| formula | space group | system | functional | mean atomic volume [A^3/atom] | experimental value |
|---|---|---|---|---|---|
| cubic ZrSb | Fm-3m | - | r²SCAN+rVV10 | 24.7 | - |
| orthorhombic Y<sub>2</sub>ZnRuO<sub>6</sub> | Ibca | - | DFT-r2SCAN | 12.8 | - |
| monoclinic Ta<sub>7</sub>C | C2/m | - | DFT-r2SCAN | 16.5 | - |
| trigonal Bi<sub>2</sub>FeTe<sub>5</sub> | P-3m1 | - | r²SCAN+rVV10 | 31.4 | - |
| monoclinic Rb<sub>2</sub>Cu<sub>3</sub>SbF<sub>11</sub> | Cm | - | r²SCAN+U | 16.0 | - |
| FeRu2B | P-6m2 | - | DFT-r2SCAN | 11.6 | - |
| AuHfO3 | Pmmm | - | DFT-r2SCAN | 14.6 | - |
| hexagonal WB<sub>6</sub> | P6<sub>3</sub>/m | - | DFT-r2SCAN | 7.9 | - |
| orthorhombic Mn<sub>2</sub>TeO<sub>6</sub> | Pbcn | - | DFT-r2SCAN | 10.6 | - |
| monoclinic Ti<sub>2</sub>SeS<sub>2</sub> | C2/m | - | HSE06+D3 | 17.1 | - |
| Na2Cu3O4 | Pnma | - | DFT-r2SCAN | 12.1 | - |
| Ti3MoAl2 | Cmmm | - | DFT-r2SCAN | 16.0 | - |
| monoclinic La<sub>2</sub>PdSiO<sub>6</sub> | P2<sub>1</sub>/c | - | DFT-r2SCAN | 13.8 | - |
| Ga2Ti7O6 | C2/m | - | DFT-r2SCAN | 11.8 | - |
| orthorhombic GaTi<sub>3</sub>O<sub>6</sub> | Pmma | - | r²SCAN+U | 12.2 | - |
| monoclinic La<sub>2</sub>MoN<sub>3</sub> | C2/m | - | DFT-r2SCAN | 15.6 | - |
| GaMoO2 | P21/m | - | DFT-r2SCAN | 11.7 | - |
| orthorhombic FeCuGa | Cmcm | - | DFT-r2SCAN | 12.7 | - |
| orthorhombic NiSi<sub>2</sub>S<sub>5</sub> | Cmcm | no spin | r²SCAN+rVV10 | 24.4 | - |
| tetragonal Ca<sub>11</sub>La<sub>3</sub>Sm<sub>2</sub>O<sub>14</sub> | P4mm | - | r²SCAN0 | 15.7 | - |
| tetragonal La<sub>2</sub>MnGa<sub>10</sub> | I4/mmm | - | DFT-PBEsol | 18.9 | - |
| tetragonal barium monoferrite (BaFe<sub>2</sub>O<sub>4</sub>) | I4<sub>1</sub>/a | - | DFT-r2SCAN | 13.6 | BaFe2O4 (Cmc21): volume 15.40 Å³/atom (diffraction) |
| monoclinic Sr<sub>2</sub>CoSe<sub>4</sub> | P2<sub>1</sub>/c | - | DFT-r2SCAN | 25.2 | - |
| tetragonal FeOs<sub>4</sub>Al<sub>3</sub> | P4/mmm | - | DFT-r2SCAN | 13.3 | - |
| Ca2PtP4 | P21/c | - | DFT-r2SCAN | 20.4 | - |
| PbNi2TiO6 | R3 | - | r²SCAN+U | 11.0 | - |
| C15b ZrCu<sub>5</sub> | - | - | DFT-r2SCAN | 13.2 | - |
| tetragonal La<sub>5</sub>YGe<sub>4</sub> | I4/mcm | - | DFT-r2SCAN | 28.8 | - |
| Ni2InGaO5 | P21/c | - | r²SCAN+U | 10.0 | - |
| orthorhombic Gd<sub>2</sub>UO<sub>6</sub> | Immm | - | DFT-r2SCAN | 12.9 | - |
| tetragonal RhVS<sub>4</sub> | P4<sub>1</sub> | - | HSE06+D3 | 16.5 | - |
| triclinic In<sub>2</sub>RuMoSe<sub>6</sub> | P1 | - | r²SCAN+rVV10 | 24.4 | - |